First-principles data

HfTiSi2 (P21/m), +1.12% shear strain between [010] and [100] / CHGNet 0.3.0 (machine-learned potential) / E_strain 0.258 meV atom⁻¹ / σ_shear 0.452 GPa
rutile TiO2 (P4_2/mnm, No. 136), +2% uniaxial strain along [001] / DFT-LDA / mean electronic dielectric constant ε∞ 8.214 / n∞ (orientational average) 2.866; vs experiment: unstrained TiO2 (rutile, P42/mnm): electronic permittivity = 7.37 (weighted mean over directions), refractive index = 2.7 (in air)
AlBN2 (R3m, No. 160), +0.5% biaxial strain in the (0001) plane / GGA-PBE / E_strain 0.654 meV atom⁻¹ / avg. in-plane stress (+ = tension) 2.725 GPa
SnGe3Si2N8 (Pm, No. 6), +2.4% biaxial strain in the (001) plane / mBJ / computed VBM–CBM gap 3.32 eV
beta-SbO2 (C2/c) / PBE+D4 (remark: without LO-TO splitting) / ω_max(Γ) 695 cm-1
ReWSe4, isolated sheet / GGA-PBE / electron work function 4.69 eV
SiO2 (P6222) / SevenNet-0 (machine-learned potential) / atomic volume 14.0 Å^3/atom; vs experiment: volume = 13.23 Å³/atom (diffraction)
CsPbI3 (P4/mbm), -2% biaxial strain in the (001) plane / GGA-PBE / lattice strain Δd/d0 of the (001) planes 1.019 %